DFT (PBEsol) gives Mo2Ti(010) [P21/m] (11.0 Å film) a work function Φ of 4.6 eV.
DFT (LDA) predicts that TiZrN(010) [Cmmm] (15.4 Å film) has a work function Φ of 2.9 eV.
DFT (PBEsol) gives hexagonal close-packed Zn(0001) (21.6 Å film) a work function Φ of 4.2 eV. In experiments on it, the work function is 4.26 eV ((0001) face, photoelectric).
RPBE+D3 gives the (11-20) surface of SrGe2 [P-3m1] (10.3 Å film) a work function Φ of 3.4 eV.
vdW-DF-C09 gives TiWO4(010) [Cmmm] (3.5 Å film) a work function Φ of 4.6 eV.
DFT (PBE) predicts that Mo2AsP(010) [Pmc21] (6.4 Å film) has a work function Φ of 3.4 eV.
DFT (LDA) gives rhombohedral Bi(10-11) (11.3 Å film) (remark: doubtful) a work function Φ of 4.6 eV. When Bi (R-3m) is measured, the work function is 4.22 eV (photoelectric).
DFT (r2SCAN) predicts that a (11-20) film of Ca2N (about 9 Å thick) has a work function Φ of 2.2 eV.
DFT (r2SCAN) gives Cu5Pt(10-10) [P-3m1] (9.1 Å film) a work function Φ of 4.7 eV.
optB88-vdW predicts that a sheet of graphite (C) [P63/mmc] (2 layers) has a work function Φ of 4.5 eV. In experiments on C (monolayer graphene, P63/mmc), the work function is 4.62 eV (monolayer, photoemission low kinetic energy cutoff).
DFT (PBEsol) gives hcp Cu(10-10) (10.9 Å film) a work function Φ of 4.8 eV. In the lab, Cu (Fm-3m) shows a work function of 4.48 eV (clean surface).
rev-vdW-DF2 predicts that PdRb2Te2(100) [Immm] (5.9 Å film) has a work function Φ of 3.2 eV.
DFT (PBE) gives a sheet of ZrHf2Se3Te3 a work function Φ of 4.9 eV.
revPBE predicts that the (010) surface of Nb2AsP [Imm2] (5.1 Å film) has a work function Φ of 4.3 eV.
revPBE gives WP(11-20) [P-6m2] (9.6 Å film) a work function Φ of 4.4 eV.
DFT (PBEsol) gives CuRu(10-10) [R-3m] (6.0 Å film) a work function Φ of 4.8 eV.
DFT (LDA) gives a (001) film of InP (about 14 Å thick, with Al for the outermost In) a work function Φ of 5.1 eV.
DFT (PBE) predicts that a sheet of MoWTe4 has a work function Φ of 4.5 eV.
DFT (PBE) predicts that α-Fe(001) (9.9 Å film) has a work function Φ of 3.9 eV. In the lab, the (001) surface of Fe (Im-3m) shows a work function of 4.68 eV (bcc, single crystal, (001) face).
DFT (r2SCAN) predicts that a sheet of HfTe2 [P-3m1] (1 layer) has a work function Φ of 4.8 eV.
DFT (PBE) gives AlCuCoV(110) [P4mm] (5.9 Å film) a work function Φ of 4.6 eV.
DFT (PBE) predicts that AuCoSi2(010) [Pmn21] (16.4 Å film) has a work function Φ of 4.8 eV.
DFT (LDA) predicts that a sheet of ReMoS3Se [Pm] (2 layers) (remark: doubtful) has a work function Φ of 4.4 eV.
DFT (r2SCAN) predicts that a (100) film of Co2Ru (about 9 Å thick ({10-12} on the underlying hexagonal axes), with Ir for the outermost Co) (remark: doubtful) has a work function Φ of 4.9 eV.